Relaxed structures from a DFT study of Be on Sc's site in Sc2O3 (Ia-3)

They can include metastable forms and reference structures, such as a clean host or a free molecule. Learned potentials proposed many of the starting structures, and made any amorphous part.

A periodic cell (BeO48Sc31, charge -1), relaxed in r2SCAN with forces of up to 0.13 eV/Å left:
80
Lattice="0 0 -9.8336 0 9.8336 0 9.8336 0 0" pbc="T T T"
Sc 2.451 2.807 -9.825
Sc 4.933 9.82 -9.831
Be 0.441 0.447 -9.392
O 3.546 1.294 -8.895
O 6.321 3.607 -8.913
O 1.385 6.261 -8.886
O 8.279 8.426 -8.766
O 9.091 1.268 -8.63
O 5.831 6.287 -8.553
O 1.207 9.094 -8.569
O 0.939 3.547 -8.541
O 8.553 5.812 -8.452
O 3.954 8.449 -8.533
O 6.259 0.948 -8.449
O 3.621 3.978 -8.445
Sc 9.791 7.439 -7.793
Sc 4.936 2.455 -7.745
Sc 2.805 0.009 -7.387
Sc 2.089 4.939 -7.38
Sc 7.019 4.908 -7.398
Sc 7.753 9.794 -7.41
Sc 0.009 2.45 -7.03
Sc 4.916 7.377 -7.034
O 1.293 0.94 -6.29
O 8.538 3.963 -6.328
O 3.621 5.853 -6.315
O 6.204 8.895 -6.313
O 3.975 1.388 -6.214
O 5.851 3.521 -6.214
O 0.918 6.322 -6.228
O 8.925 8.445 -6.184
O 8.448 1.304 -5.883
O 1.387 3.622 -5.86
O 6.302 6.201 -5.867
O 3.509 8.538 -5.872
Sc 9.819 0.003 -4.903
Sc 2.453 2.091 -4.898
Sc 7.376 2.803 -4.918
Sc 4.912 4.914 -4.921
Sc 9.818 4.92 -4.936
Sc 2.436 7.021 -4.93
Sc 7.373 7.727 -4.926
Sc 4.9 9.82 -4.916
O 6.286 1.284 -4.002
O 3.518 3.621 -3.986
O 8.417 6.186 -4
O 1.383 8.554 -4.027
O 0.947 1.385 -3.574
O 8.894 3.521 -3.631
O 3.966 6.304 -3.636
O 5.834 8.419 -3.649
O 3.605 0.922 -3.514
O 6.198 3.965 -3.531
O 1.281 5.831 -3.55
O 8.53 8.885 -3.531
Sc 4.904 2.438 -2.814
Sc 0.003 7.374 -2.819
Sc 7.017 0.004 -2.46
Sc 2.803 4.916 -2.461
Sc 7.724 4.908 -2.464
Sc 2.046 9.792 -2.397
Sc 9.795 2.426 -2.082
Sc 4.909 7.374 -2.11
O 8.429 1.07 -1.554
O 1.302 3.954 -1.386
O 6.185 5.834 -1.418
O 1.076 8.278 -1.412
O 3.654 8.928 -1.389
O 5.811 1.385 -1.281
O 3.962 3.509 -1.297
O 8.883 6.302 -1.306
O 6.303 8.53 -0.952
O 8.445 3.651 -0.91
O 3.521 6.205 -0.941
O 1.267 1.21 -0.74
Sc 7.438 2.045 -0.041
Sc 0.004 4.933 -0.015
Sc 4.918 4.901 -0.016
Sc 7.372 7.015 0.001
Sc 2.428 7.752 -0.04

A periodic cell (BeO48Sc31, charge +1), relaxed in r2SCAN with forces of up to 0.29 eV/Å left:
80
Lattice="0 0 -9.8336 0 9.8336 0 9.8336 0 0" pbc="T T T"
Sc 4.937 0.01 -9.829
Sc 7.428 2.072 -9.806
Sc 2.448 2.81 -9.821
Sc 7.322 7.004 -9.815
O 0.672 8.907 -9.623
O 3.544 1.301 -8.874
O 6.325 3.614 -8.899
O 1.373 6.292 -8.856
O 9.053 1.275 -8.63
O 8.136 8.364 -8.638
O 0.948 3.559 -8.549
O 8.536 5.767 -8.452
O 5.795 6.284 -8.536
O 3.844 8.451 -8.49
O 6.231 0.952 -8.425
O 3.628 3.988 -8.435
Sc 9.67 7.312 -7.788
Sc 4.95 2.489 -7.734
Sc 2.103 4.946 -7.365
Sc 7.01 4.895 -7.366
Sc 7.737 9.812 -7.37
Sc 2.952 0.099 -7.271
Sc 0.02 2.43 -7.063
Sc 4.926 7.37 -6.997
O 1.322 0.847 -6.376
O 8.55 3.951 -6.328
O 3.62 5.879 -6.288
O 6.207 8.906 -6.267
O 4.024 1.4 -6.175
O 5.861 3.525 -6.199
O 0.911 6.317 -6.21
O 8.966 8.439 -6.166
O 8.505 1.291 -5.856
O 1.401 3.596 -5.873
O 6.321 6.212 -5.851
O 3.539 8.568 -5.798
Sc 2.479 2.128 -4.892
Sc 7.397 2.788 -4.923
Sc 0.002 4.902 -4.94
Sc 4.926 4.922 -4.911
Sc 2.442 7.037 -4.894
Sc 7.396 7.735 -4.916
Sc 0.024 9.82 -4.894
Sc 4.968 9.822 -4.842
O 3.542 3.623 -3.98
O 8.45 6.206 -3.965
O 6.364 1.273 -3.931
O 1.418 8.544 -3.826
O 0.974 1.416 -3.634
O 8.89 3.524 -3.637
O 3.97 6.306 -3.628
O 5.898 8.436 -3.598
O 3.647 0.957 -3.481
O 6.215 3.973 -3.53
O 1.278 5.843 -3.528
O 8.571 8.889 -3.512
Sc 4.959 2.457 -2.786
Sc 9.788 7.332 -2.803
Sc 2.808 4.895 -2.476
Sc 7.717 4.905 -2.454
Sc 2.123 0.081 -2.408
Sc 7.096 9.819 -2.396
Sc 9.832 2.48 -2.12
Sc 4.932 7.371 -2.125
O 1.292 3.989 -1.397
O 6.182 5.834 -1.411
O 3.638 8.899 -1.373
O 8.638 0.901 -1.306
O 5.903 1.385 -1.257
O 3.97 3.497 -1.288
O 8.892 6.324 -1.275
O 0.977 8.439 -1.185
O 3.525 6.183 -0.953
O 1.301 1.32 -0.88
O 8.45 3.621 -0.94
O 6.291 8.535 -0.927
Be 9.804 0.609 -0.123
Sc 0.006 4.911 -0.019
Sc 4.925 4.882 -0.006
Sc 2.553 7.656 -0.024

A periodic cell (BeO48Sc31, charge +3), relaxed in r2SCAN with forces of up to 0.46 eV/Å left:
80
Lattice="0 0 -9.8336 0 9.8336 0 9.8336 0 0" pbc="T T T"
Sc 7.444 2.094 -9.757
Sc 2.51 2.853 -9.758
Sc 0.018 4.91 -9.825
Sc 7.394 7.068 -9.826
Sc 2.597 7.667 -9.693
Be 9.671 9.683 -9.071
O 3.508 1.282 -8.955
O 6.367 3.599 -8.892
O 1.412 6.201 -8.886
O 8.491 8.579 -8.876
O 0.945 3.521 -8.552
O 5.874 6.31 -8.553
O 1.211 8.939 -8.612
O 8.997 1.231 -8.546
O 3.644 3.966 -8.453
O 8.561 5.859 -8.468
O 3.999 8.446 -8.522
O 6.215 0.927 -8.441
Sc 4.943 2.453 -7.721
Sc 0.005 7.344 -7.731
Sc 2.776 0.01 -7.391
Sc 2.123 4.912 -7.362
Sc 7.046 4.914 -7.38
Sc 7.7 9.804 -7.326
Sc 0.023 2.413 -7.048
Sc 4.923 7.337 -7.009
O 8.559 3.932 -6.357
O 1.289 0.891 -6.304
O 3.968 1.37 -6.251
O 3.631 5.844 -6.298
O 6.194 8.86 -6.306
O 5.86 3.512 -6.216
O 0.952 6.308 -6.205
O 8.911 8.423 -6.187
O 1.407 3.604 -5.882
O 6.317 6.188 -5.86
O 3.478 8.544 -5.857
O 8.457 1.261 -5.848
Sc 2.493 2.134 -4.959
Sc 7.371 2.787 -4.953
Sc 0.011 4.881 -4.986
Sc 4.92 9.823 -4.963
Sc 4.928 4.899 -4.924
Sc 2.474 7 -4.902
Sc 7.355 7.702 -4.941
Sc 9.827 9.827 -4.908
O 6.324 1.257 -3.997
O 3.562 3.604 -3.969
O 8.435 6.174 -4.006
O 1.393 8.497 -3.798
O 0.992 1.413 -3.652
O 8.888 3.531 -3.673
O 3.978 6.283 -3.617
O 5.83 8.43 -3.632
O 3.68 0.942 -3.535
O 6.229 3.966 -3.53
O 1.28 5.787 -3.538
O 8.537 8.858 -3.516
Sc 9.746 7.247 -2.934
Sc 4.989 2.465 -2.801
Sc 2.216 0.051 -2.601
Sc 2.839 4.881 -2.468
Sc 7.704 4.9 -2.464
Sc 6.989 9.752 -2.525
Sc 0.042 2.599 -2.23
Sc 4.893 7.342 -2.103
O 8.725 0.897 -1.434
O 1.337 3.9 -1.39
O 6.248 5.872 -1.393
O 3.46 8.843 -1.352
O 6.027 1.386 -1.29
O 4.015 3.48 -1.274
O 8.994 6.389 -1.286
O 0.08 0.153 -0.966
O 1.216 1.106 -0.985
O 8.472 3.603 -0.98
O 6.257 8.541 -0.952
O 3.552 6.171 -0.914
Sc 4.944 0.027 -0.01
Sc 4.982 4.895 -0.013

A periodic cell (BeO48Sc31, atomic moments summing to 0.9 μB), relaxed in r2SCAN with forces of up to 0.13 eV/Å left:
80
Lattice="0 0 -9.8336 0 9.8336 0 9.8336 0 0" pbc="T T T"
Sc 2.452 2.804 -9.822
Sc 4.936 9.828 -9.822
Be 0.452 0.45 -9.386
O 3.548 1.295 -8.896
O 6.325 3.61 -8.912
O 1.392 6.263 -8.884
O 8.284 8.439 -8.77
O 9.088 1.258 -8.63
O 5.834 6.291 -8.556
O 1.206 9.091 -8.58
O 0.938 3.55 -8.543
O 3.955 8.455 -8.534
O 6.258 0.951 -8.444
O 3.622 3.973 -8.446
O 8.555 5.843 -8.445
Sc 9.818 7.441 -7.779
Sc 4.936 2.462 -7.734
Sc 2.801 0.018 -7.381
Sc 2.099 4.938 -7.376
Sc 7.022 4.909 -7.391
Sc 7.746 9.815 -7.389
Sc 0.012 2.456 -7.034
Sc 4.916 7.375 -7.033
O 1.29 0.941 -6.287
O 8.541 3.963 -6.332
O 3.623 5.858 -6.311
O 6.205 8.896 -6.313
O 3.97 1.393 -6.212
O 5.854 3.526 -6.21
O 0.922 6.327 -6.227
O 8.926 8.45 -6.186
O 8.453 1.302 -5.878
O 1.389 3.624 -5.864
O 6.304 6.203 -5.872
O 3.501 8.545 -5.876
Sc 9.826 0.017 -4.895
Sc 2.458 2.103 -4.898
Sc 7.372 2.803 -4.918
Sc 4.916 4.918 -4.92
Sc 9.819 4.918 -4.937
Sc 2.444 7.025 -4.927
Sc 7.368 7.721 -4.927
Sc 4.897 9.823 -4.919
O 6.287 1.28 -4.001
O 3.523 3.627 -3.98
O 8.416 6.188 -3.998
O 1.39 8.557 -3.991
O 0.95 1.395 -3.575
O 8.894 3.524 -3.63
O 3.962 6.305 -3.634
O 5.836 8.42 -3.65
O 3.607 0.926 -3.51
O 6.2 3.965 -3.53
O 1.278 5.837 -3.548
O 8.534 8.887 -3.535
Sc 4.908 2.445 -2.812
Sc 9.822 7.36 -2.825
Sc 2.799 4.919 -2.462
Sc 7.72 4.91 -2.466
Sc 7.009 9.826 -2.477
Sc 2.053 9.822 -2.396
Sc 9.81 2.448 -2.088
Sc 4.907 7.372 -2.117
O 8.437 1.065 -1.551
O 1.299 3.958 -1.382
O 6.185 5.84 -1.418
O 1.062 8.286 -1.396
O 3.647 8.928 -1.389
O 5.839 1.391 -1.279
O 3.96 3.507 -1.294
O 8.885 6.303 -1.299
O 6.3 8.536 -0.951
O 8.446 3.651 -0.909
O 3.522 6.207 -0.941
O 1.256 1.207 -0.748
Sc 7.439 2.056 -0.018
Sc 0.014 4.939 -0.009
Sc 4.917 4.9 -0.015
Sc 7.358 7.012 -0.012
Sc 2.447 7.748 -0.025

A periodic cell (BeO48Sc31, charge +2, atomic moments summing to 0.9 μB), relaxed in r2SCAN with forces of up to 0.43 eV/Å left:
80
Lattice="0 0 -9.8336 0 9.8336 0 9.8336 0 0" pbc="T T T"
Sc 4.925 0.01 -9.827
Sc 7.397 2.094 -9.82
Sc 2.452 2.808 -9.811
O 0.5 8.943 -9.682
O 3.54 1.293 -8.867
O 6.324 3.617 -8.89
O 1.369 6.315 -8.835
O 8.332 8.418 -8.745
O 9.027 1.311 -8.644
O 0.952 3.571 -8.547
O 5.822 6.311 -8.542
O 3.824 8.444 -8.485
O 6.233 0.936 -8.431
O 3.637 3.987 -8.434
O 8.527 5.785 -8.443
Sc 4.951 2.483 -7.727
Sc 9.699 7.236 -7.702
Sc 7.762 0.005 -7.371
Sc 2.124 4.929 -7.352
Sc 7.008 4.895 -7.355
Sc 2.952 0.099 -7.254
Sc 0.025 2.443 -7.066
Sc 4.92 7.366 -6.992
O 1.316 0.843 -6.376
O 8.556 3.954 -6.326
O 3.625 5.875 -6.28
O 6.223 8.903 -6.297
O 4.028 1.4 -6.169
O 5.863 3.521 -6.196
O 0.931 6.3 -6.181
O 8.943 8.435 -6.179
O 8.497 1.284 -5.877
O 1.408 3.59 -5.874
O 6.318 6.21 -5.85
O 3.545 8.566 -5.79
Sc 2.482 2.126 -4.894
Sc 7.392 2.788 -4.924
Sc 0.011 4.883 -4.926
Sc 4.928 4.917 -4.907
Sc 2.462 7.035 -4.874
Sc 7.386 7.732 -4.918
Sc 0.023 9.821 -4.892
Sc 4.974 9.822 -4.851
O 3.542 3.617 -3.977
O 8.452 6.201 -3.977
O 6.362 1.272 -3.934
O 1.416 8.543 -3.81
O 0.973 1.415 -3.634
O 8.889 3.52 -3.639
O 3.978 6.298 -3.616
O 5.896 8.438 -3.599
O 3.644 0.949 -3.479
O 6.217 3.97 -3.527
O 1.284 5.838 -3.517
O 8.566 8.89 -3.517
Sc 4.957 2.457 -2.788
Sc 9.775 7.318 -2.837
Sc 2.815 4.882 -2.475
Sc 7.715 4.903 -2.464
Sc 2.13 0.088 -2.423
Sc 7.087 9.823 -2.404
Sc 9.831 2.497 -2.133
Sc 4.94 7.369 -2.129
O 1.297 3.984 -1.389
O 6.198 5.841 -1.407
O 3.604 8.87 -1.373
O 8.614 0.943 -1.332
O 5.881 1.376 -1.259
O 3.975 3.494 -1.281
O 8.906 6.334 -1.279
O 0.929 8.417 -1.11
O 1.286 1.304 -0.863
O 8.449 3.64 -0.94
O 3.541 6.169 -0.942
O 6.295 8.534 -0.909
Be 9.737 0.695 -0.158
Sc 0.007 4.907 -0.019
Sc 4.941 4.875 -0.001
Sc 7.337 6.99 -0.017
Sc 2.59 7.607 -0.015

A periodic cell (BeO48Sc31, charge -1), relaxed in r2SCAN with forces of up to 0.17 eV/Å left:
80
Lattice="0 0 -9.8336 0 9.8336 0 9.8336 0 0" pbc="T T T"
Sc 0.052 0.019 -9.789
Sc 4.894 0.008 -9.8
Sc 2.516 7.742 -9.789
O 3.662 1.408 -9.074
O 6.316 3.623 -8.913
O 1.401 6.208 -8.891
O 8.485 8.543 -8.888
O 4.121 8.303 -8.706
O 8.918 1.386 -8.523
O 0.94 3.52 -8.541
O 5.891 6.294 -8.542
O 6.246 0.925 -8.439
O 3.627 4.028 -8.441
O 8.563 5.853 -8.446
O 1.39 8.891 -8.263
Sc 4.882 2.417 -7.751
Sc 0.009 7.361 -7.712
Sc 2.106 4.912 -7.38
Sc 7.022 4.917 -7.386
Sc 7.737 9.826 -7.371
Sc 4.861 7.425 -7.089
Sc 0.039 2.428 -7.017
Be 2.198 9.476 -6.988
O 1.35 0.81 -6.303
O 8.571 3.963 -6.326
O 3.615 5.891 -6.317
O 6.163 8.901 -6.328
O 5.886 3.566 -6.223
O 0.925 6.293 -6.196
O 8.877 8.425 -6.191
O 4.071 1.551 -6.117
O 3.28 8.64 -6.053
O 1.398 3.596 -5.859
O 6.301 6.223 -5.864
O 8.465 1.284 -5.849
Sc 4.858 0.06 -5.005
Sc 2.499 2.09 -4.944
Sc 7.364 2.818 -4.94
Sc 4.918 4.93 -4.945
Sc 9.83 4.902 -4.912
Sc 2.442 7.043 -4.933
Sc 7.334 7.728 -4.917
Sc 9.819 9.829 -4.879
O 6.296 1.293 -4.021
O 3.523 3.644 -3.987
O 8.435 6.204 -3.977
O 1.385 8.541 -3.946
O 3.972 6.342 -3.654
O 5.821 8.463 -3.655
O 0.923 1.39 -3.627
O 8.89 3.516 -3.629
O 3.615 0.932 -3.524
O 6.207 3.987 -3.538
O 1.282 5.862 -3.533
O 8.535 8.885 -3.511
Sc 4.918 2.461 -2.827
Sc 9.831 7.376 -2.79
Sc 7.01 0.009 -2.467
Sc 2.819 4.931 -2.469
Sc 7.726 4.911 -2.46
Sc 2.105 0.006 -2.439
Sc 0.006 2.454 -2.099
Sc 4.916 7.402 -2.112
O 8.571 0.916 -1.368
O 1.292 3.991 -1.414
O 6.215 5.862 -1.403
O 3.626 8.907 -1.422
O 5.894 1.412 -1.321
O 4.001 3.555 -1.317
O 8.901 6.302 -1.289
O 0.936 8.451 -1.235
O 3.524 6.213 -0.955
O 6.347 8.544 -0.975
O 1.397 1.302 -0.932
O 8.449 3.622 -0.939
Sc 7.377 2.094 -0.001
Sc 2.503 2.821 -0.004
Sc 0.014 4.913 -0.001
Sc 4.929 4.924 -0.005
Sc 7.379 7.032 -0.006

A periodic cell (BeO48Sc31, charge +1), relaxed in r2SCAN with forces of up to 0.27 eV/Å left:
80
Lattice="0 0 -9.8336 0 9.8336 0 9.8336 0 0" pbc="T T T"
Sc 7.345 2.136 -9.831
Sc 4.899 4.928 -9.83
O 3.697 1.461 -9.168
O 6.273 3.631 -8.902
O 1.317 6.298 -8.864
O 8.621 8.538 -8.878
O 8.901 1.392 -8.573
O 0.918 3.555 -8.552
O 6.227 0.904 -8.454
O 5.795 6.396 -8.545
O 3.809 8.404 -8.528
O 3.602 4.028 -8.441
O 8.479 5.83 -8.426
O 2.471 9.032 -8.183
Sc 4.847 2.391 -7.766
Sc 9.709 7.219 -7.652
Sc 2.092 4.913 -7.372
Sc 6.96 4.881 -7.365
Sc 7.747 9.82 -7.381
Sc 0.03 2.421 -7.046
Sc 4.884 7.369 -6.953
Be 2.748 0.017 -6.73
O 1.336 0.751 -6.341
O 3.847 1.258 -6.315
O 8.526 3.955 -6.338
O 3.595 5.87 -6.29
O 6.201 8.88 -6.321
O 5.809 3.485 -6.21
O 0.911 6.268 -6.181
O 8.874 8.404 -6.19
O 8.474 1.269 -5.879
O 1.376 3.577 -5.878
O 6.277 6.195 -5.852
O 3.471 8.586 -5.818
Sc 4.91 0.008 -4.953
Sc 2.453 2.083 -4.939
Sc 7.36 2.792 -4.948
Sc 4.89 4.894 -4.926
Sc 9.814 4.884 -4.907
Sc 2.436 7.033 -4.902
Sc 7.357 7.713 -4.904
Sc 0.009 9.803 -4.913
O 6.297 1.286 -4.013
O 3.502 3.611 -4.01
O 8.428 6.196 -3.974
O 1.38 8.537 -3.921
O 0.935 1.399 -3.657
O 8.863 3.515 -3.643
O 3.968 6.304 -3.632
O 5.836 8.451 -3.64
O 3.627 0.946 -3.542
O 6.192 3.978 -3.54
O 1.265 5.853 -3.525
O 8.532 8.878 -3.516
Sc 4.91 2.469 -2.819
Sc 9.811 7.363 -2.795
Sc 2.12 0.021 -2.462
Sc 7.007 0.004 -2.496
Sc 2.801 4.911 -2.491
Sc 7.695 4.917 -2.463
Sc 0.004 2.499 -2.147
Sc 4.92 7.38 -2.129
O 8.537 0.959 -1.425
O 1.265 4.013 -1.413
O 6.201 5.876 -1.377
O 3.627 8.877 -1.408
O 5.879 1.406 -1.321
O 3.982 3.578 -1.329
O 8.874 6.316 -1.277
O 0.92 8.466 -1.222
O 1.365 1.317 -0.964
O 3.501 6.208 -0.958
O 8.43 3.634 -0.949
O 6.33 8.562 -0.941
Sc 9.759 0.104 -0.123
Sc 2.435 7.667 -0.097
Sc 4.898 0.08 -0.042
Sc 2.469 2.842 -0.023
Sc 9.808 4.907 -0.018
Sc 7.362 7.055 -0.012

A periodic cell (BeO48Sc31, charge +3), relaxed in r2SCAN with forces of up to 0.42 eV/Å left:
80
Lattice="0 0 -9.8336 0 9.8336 0 9.8336 0 0" pbc="T T T"
Sc 7.359 2.161 -9.822
Sc 4.886 4.871 -9.824
O 3.44 1.067 -8.933
O 6.265 3.628 -8.874
O 8.589 8.523 -8.876
O 1.342 6.376 -8.832
O 8.892 1.385 -8.581
O 0.902 3.587 -8.56
O 5.72 6.407 -8.568
O 3.821 8.546 -8.592
O 6.183 0.916 -8.479
O 3.59 3.838 -8.434
O 8.451 5.814 -8.443
O 2.859 9.694 -8.342
Sc 4.906 2.405 -7.659
Sc 9.662 7.192 -7.637
Sc 2.1 4.906 -7.359
Sc 6.964 4.884 -7.353
Sc 7.736 9.822 -7.376
Sc 0.014 2.433 -7.046
Sc 4.891 7.383 -6.959
Be 2.81 0.131 -6.566
O 1.366 0.768 -6.332
O 8.518 3.957 -6.337
O 3.603 5.874 -6.319
O 6.188 8.895 -6.323
O 3.88 1.317 -6.223
O 5.812 3.477 -6.206
O 0.908 6.259 -6.182
O 8.871 8.416 -6.201
O 8.483 1.272 -5.885
O 1.37 3.584 -5.885
O 6.269 6.205 -5.875
O 3.418 8.618 -5.902
Sc 2.43 2.127 -4.889
Sc 7.377 2.789 -4.935
Sc 4.892 4.909 -4.92
Sc 9.811 4.886 -4.908
Sc 2.419 7.034 -4.917
Sc 7.367 7.706 -4.919
Sc 0.019 9.801 -4.921
Sc 4.919 9.829 -4.917
O 6.296 1.281 -4.015
O 3.509 3.623 -3.995
O 8.426 6.195 -3.979
O 1.39 8.534 -3.924
O 0.932 1.389 -3.635
O 8.863 3.511 -3.639
O 3.957 6.303 -3.65
O 5.849 8.435 -3.65
O 3.625 0.944 -3.521
O 6.187 3.976 -3.545
O 1.268 5.842 -3.521
O 8.546 8.878 -3.53
Sc 4.904 2.468 -2.828
Sc 9.811 7.354 -2.804
Sc 7.041 0.008 -2.551
Sc 2.125 0.01 -2.468
Sc 2.786 4.888 -2.506
Sc 7.691 4.914 -2.472
Sc 9.815 2.489 -2.151
Sc 4.939 7.334 -2.169
O 8.515 0.973 -1.439
O 1.264 3.992 -1.388
O 6.182 5.836 -1.365
O 3.67 8.85 -1.426
O 5.863 1.406 -1.311
O 3.931 3.484 -1.282
O 8.864 6.322 -1.283
O 0.94 8.454 -1.216
O 3.495 6.16 -0.976
O 6.376 8.548 -0.979
O 1.355 1.288 -0.93
O 8.431 3.647 -0.941
Sc 2.463 7.618 -0.181
Sc 5.062 9.823 -0.151
Sc 9.699 0.073 -0.143
Sc 2.353 2.839 -0.043
Sc 9.79 4.932 -0.026
Sc 7.354 7.019 -0.014

A periodic cell (BeO48Sc31, atomic moments summing to 0.8 μB), relaxed in r2SCAN with forces of up to 0.24 eV/Å left:
80
Lattice="0 0 -9.8336 0 9.8336 0 9.8336 0 0" pbc="T T T"
Sc 0.047 0.037 -9.799
Sc 7.389 2.117 -9.826
O 3.636 1.356 -9.034
O 6.316 3.651 -8.902
O 1.383 6.204 -8.897
O 8.502 8.553 -8.892
O 4.123 8.28 -8.662
O 8.92 1.388 -8.529
O 0.939 3.52 -8.546
O 5.827 6.376 -8.549
O 6.244 0.935 -8.443
O 3.627 4.01 -8.444
O 8.533 5.871 -8.448
O 1.445 8.879 -8.288
Sc 4.882 2.42 -7.731
Sc 0.005 7.359 -7.71
Sc 2.103 4.9 -7.38
Sc 7.031 4.915 -7.371
Sc 7.74 9.829 -7.372
Sc 0.04 2.428 -7.023
Sc 4.899 7.375 -6.97
Be 2.193 9.489 -7.001
O 1.352 0.81 -6.313
O 8.564 3.965 -6.335
O 3.614 5.871 -6.297
O 6.179 8.894 -6.315
O 5.89 3.562 -6.219
O 0.927 6.285 -6.204
O 8.888 8.43 -6.194
O 4.066 1.545 -6.116
O 3.296 8.639 -6.118
O 8.471 1.283 -5.855
O 1.393 3.592 -5.864
O 6.309 6.211 -5.853
Sc 4.874 0.065 -5
Sc 2.493 2.087 -4.948
Sc 7.37 2.81 -4.938
Sc 4.914 4.906 -4.926
Sc 9.828 4.897 -4.915
Sc 2.432 7.035 -4.935
Sc 7.357 7.728 -4.907
Sc 9.828 9.832 -4.885
O 6.297 1.289 -4.016
O 3.517 3.637 -3.977
O 8.439 6.201 -3.978
O 1.404 8.542 -3.956
O 3.965 6.338 -3.651
O 5.829 8.466 -3.654
O 0.932 1.389 -3.632
O 8.886 3.518 -3.634
O 3.626 0.923 -3.525
O 6.205 3.978 -3.531
O 1.287 5.862 -3.543
O 8.544 8.886 -3.512
Sc 4.915 2.462 -2.825
Sc 9.83 7.369 -2.802
Sc 2.115 0.013 -2.45
Sc 7.024 0.015 -2.474
Sc 2.809 4.923 -2.469
Sc 7.719 4.913 -2.46
Sc 0.009 2.46 -2.112
Sc 4.918 7.4 -2.127
O 8.57 0.925 -1.365
O 1.29 3.989 -1.401
O 6.209 5.874 -1.393
O 3.628 8.898 -1.387
O 5.901 1.425 -1.318
O 3.992 3.551 -1.306
O 8.899 6.309 -1.291
O 0.931 8.45 -1.25
O 6.331 8.56 -0.966
O 1.399 1.298 -0.942
O 8.446 3.627 -0.946
O 3.521 6.219 -0.947
Sc 4.924 0.082 -0.022
Sc 2.486 2.807 -0.002
Sc 4.92 4.913 -0.01
Sc 9.831 4.907 -0.001
Sc 7.391 7.053 -0.02
Sc 2.435 7.712 -0.018

A periodic cell (BeO48Sc31, charge +2, atomic moments summing to 0.9 μB), relaxed in r2SCAN with forces of up to 0.27 eV/Å left:
80
Lattice="0 0 -9.8336 0 9.8336 0 9.8336 0 0" pbc="T T T"
Sc 7.346 2.149 -9.823
Sc 4.891 4.909 -9.823
O 3.604 1.374 -9.108
O 6.259 3.625 -8.889
O 8.598 8.531 -8.868
O 1.321 6.358 -8.837
O 8.889 1.391 -8.574
O 0.902 3.584 -8.551
O 3.861 8.387 -8.558
O 6.197 0.91 -8.456
O 5.769 6.385 -8.538
O 3.594 3.964 -8.437
O 8.459 5.817 -8.432
O 2.729 9.273 -8.292
Sc 4.87 2.407 -7.71
Sc 9.667 7.2 -7.635
Sc 2.091 4.92 -7.361
Sc 6.958 4.873 -7.355
Sc 7.737 9.822 -7.371
Sc 0.019 2.43 -7.045
Sc 4.904 7.354 -6.932
Be 2.802 0.065 -6.668
O 1.365 0.743 -6.348
O 3.873 1.285 -6.274
O 8.523 3.952 -6.333
O 3.598 5.864 -6.289
O 6.197 8.881 -6.31
O 5.809 3.478 -6.2
O 0.907 6.265 -6.173
O 8.868 8.409 -6.187
O 8.482 1.27 -5.878
O 1.374 3.577 -5.881
O 3.447 8.596 -5.864
O 6.282 6.189 -5.846
Sc 4.913 0 -4.932
Sc 2.441 2.094 -4.919
Sc 7.367 2.785 -4.935
Sc 4.889 4.893 -4.91
Sc 9.812 4.882 -4.899
Sc 2.429 7.036 -4.903
Sc 7.364 7.712 -4.896
Sc 0.018 9.802 -4.919
O 6.293 1.28 -4.005
O 3.501 3.61 -3.998
O 8.429 6.195 -3.97
O 1.385 8.537 -3.917
O 0.93 1.398 -3.647
O 8.857 3.514 -3.637
O 3.96 6.303 -3.634
O 5.837 8.442 -3.637
O 3.623 0.941 -3.531
O 6.186 3.97 -3.533
O 1.267 5.85 -3.52
O 8.536 8.882 -3.516
Sc 4.902 2.465 -2.816
Sc 9.808 7.362 -2.797
Sc 2.113 0.023 -2.46
Sc 7.013 0.001 -2.508
Sc 2.791 4.899 -2.497
Sc 7.688 4.918 -2.464
Sc 9.82 2.497 -2.146
Sc 4.922 7.365 -2.138
O 8.515 0.968 -1.427
O 1.251 4.015 -1.407
O 6.187 5.864 -1.37
O 3.634 8.872 -1.406
O 5.859 1.399 -1.302
O 3.952 3.536 -1.3
O 8.862 6.325 -1.276
O 0.92 8.465 -1.218
O 3.488 6.189 -0.965
O 1.346 1.311 -0.944
O 8.424 3.644 -0.939
O 6.335 8.556 -0.945
Sc 4.955 0.041 -0.076
Sc 9.719 0.089 -0.131
Sc 2.441 7.647 -0.14
Sc 2.396 2.861 -0.032
Sc 9.79 4.927 -0.021
Sc 7.348 7.04 -0.007
